3R-CaSi2 (R-3m): theory against experiment

Lattice constant a
- calculated, r2SCAN: 3.837 Å
- calculated, PBEsol: 3.81 Å
- lab: 3.825 Å (3-layer polytype, powder X-ray diffraction)

Resistivity at 300 K
- calculated, r2SCAN: 42 μΩ cm
- calculated, PBEsol: 34.88 μΩ cm
- lab: 33.2 μΩ cm (3-layer polytype, polycrystal, 273 K)

Band gap
- calculated, LAK: 0.00 eV
- calculated, PBEsol: 0.00 eV
- calculated, r2SCAN+rVV10: 0.00 eV
- calculated, rev-vdW-DF2: 0.00 eV
- calculated, PBE: 0.00 eV
- calculated, LDA: 0.00 eV
- calculated, r2SCAN: 0.00 eV
- calculated, vdW-DF: 0.00 eV
- calculated, vdW-DF-C09: 0.00 eV
- calculated, rSCAN: 0.00 eV
- calculated, HSE06: 0.00 eV
- calculated, TM: 0.00 eV
- calculated, optB88-vdW: 0.00 eV
- calculated, AM05: 0.00 eV
- lab: 0 eV (3-layer polytype, metallic, no gap)

Lattice constant c
- calculated, PBEsol: 15.67 Å
- calculated, r2SCAN: 15.84 Å
- lab: 15.882 Å (3-layer polytype, powder X-ray diffraction)